Measurements on VF5 (orthorhombic, Pnma) find a formation enthalpy of -1481 kJ/mol. r2SCAN+U gives vanadium pentafluoride (space group C2221) a formation energy of -2.78 eV/atom.
r²SCAN predicts that Co2H (space group I41/amd) has a formation energy of 0.11 eV/atom.
Experimentally, PdBr2 (P21/c) has a formation enthalpy of -104.2 kJ/mol (298 K). r2SCAN+rVV10 gives PdBr2 (space group R-3m) a formation energy of -0.34 eV/atom.
r2SCANh predicts that Na2GeOSe2 (space group Cmc21) has a formation energy of -1.26 eV/atom.
r²SCAN gives CaHg(SeO3)2 (space group P21/c) a formation energy of -1.36 eV/atom.
r2SCAN+rVV10 gives Rb2Ba2Te3 (space group I213) a formation energy of -1.68 eV/atom.
r²SCAN predicts that LuMn2B2 (space group I4/mmm) (no spin) has a formation energy of -0.27 eV/atom.
In the lab, AgCd (Pm-3m) shows a formation enthalpy of -18 kJ/mol, or -0.093 eV/atom. r²SCAN gives AgCd (space group Pm-3m) a formation energy of -0.07 eV/atom.
r²SCAN gives KNa3Pt2As4 (space group Amm2) a formation energy of -0.56 eV/atom.
r2SCANh predicts that MgZn3S4 (space group P-43m) has a formation energy of -1.18 eV/atom.
r²SCAN predicts that Al3PSe3 (space group Pmn21) has a formation energy of -0.89 eV/atom.
r²SCAN predicts that CsPt3Pb (space group Cmcm) (no spin) has a formation energy of -0.18 eV/atom.
Experiment gives FeO (wüstite, Fm-3m) a formation enthalpy of -1.41 eV/atom (298.15 K, actual composition about Fe0.95O). r2SCAN+U predicts that iron(II) oxide (space group Cmcm) has a formation energy of -1.33 eV/atom.
r2SCAN+U gives Ni2Co2O5 (space group C2/m) a formation energy of -1.14 eV/atom.
r²SCAN gives BeGaAsTe (space group R3m) a formation energy of -0.45 eV/atom.
r²SCAN gives Li8Sb2O8(O2) (space group P-1) a formation energy of -1.89 eV/atom.